Computed values

DFT-r2SCAN run on Na2Ga4O7 [P-3] finished: volume = 12 Å³/atom
DFT-r2SCAN run on Gd2Sb [#139] finished: volume = 29 Å³/atom
DFT-PBE run on Np2Rh2Sn [#127] finished: volume = 21 Å³/atom
DFT-r2SCAN run on Sr2MnRuO6 [#124] finished: volume = 12 Å³/atom
DFT-r2SCAN run on Zr2RuIrSn2 [#115] finished: volume = 21 Å³/atom
HSEsol run on Ra2SbCl [#225] finished: volume = 36 Å³/atom
r2SCAN+U run on Li8Ni19O27 [#160] finished: volume = 9 Å³/atom
r2SCAN+rVV10 run on Cs3Fe2Br9 [P63/mmc] finished: volume = 32 Å³/atom [observed: volume = 32.70 Å³/atom (299 K, diffraction)]
DFT-PBE run on CsHg2AlTe4 [#122] finished: volume = 45 Å³/atom
r2SCAN+rVV10 run on TlLaThS4 [#24] finished: volume = 24 Å³/atom
DFT-r2SCAN run on Na2FeOsO6 [#14] finished: volume = 11 Å³/atom
DFT-r2SCAN run on V2BeB [#38] finished: volume = 10 Å³/atom
r2SCAN+rVV10 run on Li8PtO6 [#148] finished: volume = 8 Å³/atom
r2SCAN+U run on Cr5O12 [#177] finished: volume = 15 Å³/atom
DFT-r2SCAN run on BaMnIn2O5 [#140] finished: volume = 13 Å³/atom
r2SCAN+rVV10 run on Cs6PtSeI2 [P4/nmm] finished: volume = 46 Å³/atom
r2SCAN+rVV10 run on Rb2NdScSe4 [#160] finished: volume = 30 Å³/atom
DFT-PBE run on cubic rubidium hexaiodopalladate finished: volume = 42 Å³/atom [observed: volume = 38.87 Å³/atom (diffraction)]
DFT-r2SCAN run on Tl2PtI4 [P4/mmm] finished: volume = 42 Å³/atom
r2SCAN+U run on lithium iron silicate (Li2FeSiO4) [#11] finished: volume = 10 Å³/atom [observed: Li2FeSiO4 (Pmn21): volume = 10.44 Å³/atom (diffraction)]
DFT-PBEsol run on La13Rh4Sb9Te4 [#146] finished: volume = 30 Å³/atom
DFT-PBE run on iron monosilicide (FeSi) [#221] finished: volume = 10 Å³/atom
DFT-PBE run on Ta2NbSi [I-4] finished: volume = 17 Å³/atom
DFT-HSE06 run on YbSbO4 [#109] finished: volume = 13 Å³/atom
DFT-r2SCAN run on ZrIrSn [#190] finished: volume = 19 Å³/atom [observed: ZrIrSn (P-62m): volume = 18.88 Å³/atom (diffraction)]
DFT-HSE06 run on SrCu2SiSe4 [Ama2] finished: volume = 25 Å³/atom
DFT-r2SCAN run on Ba2ZnBr4F2 [#6] finished: volume = 27 Å³/atom
DFT-r2SCAN run on Sr2MnO3Cl [#129] finished: volume = 16 Å³/atom [observed: volume = 15.54 Å³/atom (diffraction)]
DFT-r2SCAN run on ReMn6Ir6 [#139] finished: volume = 14 Å³/atom
DFT-PBEsol run on LuPdAl [P-62m] finished: volume = 19 Å³/atom
r2SCAN+U run on SrThTi2O6 [#26] finished: volume = 13 Å³/atom
r2SCAN+U run on CrZrF6 [P-1] finished: volume = 16 Å³/atom